Calculated properties

A (100)-oriented surface of TaMo intermetallic in Cmmm (8.0-Å-thick slab) was studied in GGA-PBE (remark: doubtful: it includes the strain energy of another functional's geometry), where its E_surf equals 3.17 J/m2.
The (10-10) surface of sudburyite (PdSb) in P63/mmc (14.1 Å film) was studied in LDA, where its E_surf equals 0.95 J/m2.
Within r²SCAN, a (010)-oriented surface of strontium palladium oxide Sr2PdO3 in Immm (6.0-Å-thick slab) is found to have a work function Φ of 3.57 eV.
Experiment gives CaCuP (P63/mmc) a = 4.056, c = 7.805 Å (powder XRD). the calcium copper phosphide CaCuP in P6_3/mmc was studied in GGA-PBEsol, where its length of lattice vector a equals 3.987 Å and its c-axis lattice parameter equals 7.799 Å.